Simulation summary

GGA-PBE run on hexagonal zinc sulfide, -1.5% biaxial strain parallel to (0001) finished: static permittivity = 9.0; vs observed: unstrained ZnS (F-43m): static permittivity = 8.9 (300 K, oscillator fit to infrared reflectivity)
MS2 run on germanium selenide, two-dimensional crystal, ε_biax = +0.75% in plane finished: electron affinity = 3.38 eV
GGA-PBE run on KScSn2O6 in P4/mmm finished: mean electron mass = 0.21 m_e
GLLB-SC run on 3C-silicon carbide in F-43m, +1.5% biaxial strain parallel to (111) finished: mean electron mass = 0.31 m_e; vs observed: unstrained SiC (zincblende, F-43m): electron mass = 0.31 m_e
MACE-MPA-0 (machine-learned potential) run on MnCoSn4 in I422, +0.75% biaxial strain in the (110) plane finished: volume = 19.7 Å³/atom
GGA-PBEsol run on Sc3In2N5 in R-3m, +1.2% biaxial strain parallel to (0001) finished: hole mass (harmonic mean over directions) = 0.566 m_e, energy relative to the unstrained cell = 4.425 meV/atom, mean in-plane stress, positive in tension = 5.167 GPa
revPBE run on α-cristobalite germanium dioxide in P41212 finished: volume = 16.0 Å³/atom; vs observed: GeO2 (P42/mnm): volume = 9.26 Å³/atom (diffraction)
PET-MAD-S 1.6 (machine-learned potential) run on BaZn2 in Imma, -2% biaxial strain parallel to (001) finished: volume = 27.5 Å³/atom
r²SCAN run on GeSi3O8 in C2, -1.2% biaxial strain parallel to (001) finished: lattice constant a = 6.983 Å, lattice constant b = 6.978 Å, lattice constant c = 6.922 Å, density = 2.805 g/cm³, mean distance to the nearest neighbour = 1.626 Å, shortest distance from O to its first shell of neighbours = 1.611 Å
GGA-PBEsol run on Mg2GaAl3O8 in Cm, +2.4% [010] uniaxial strain, lateral dimensions fixed finished: mean electron mass = 0.32 m_e
PBE+D3(BJ) run on In2Sb2Se3Te3 in Cm finished: volume = 28.4 Å³/atom
vdW-DF-cx run on TaWMo2Se8 in Pmm2, +1.5% biaxial strain in the (010) plane finished: density of states within about 0.4 eV of the Fermi level = 0.239 states/eV per atom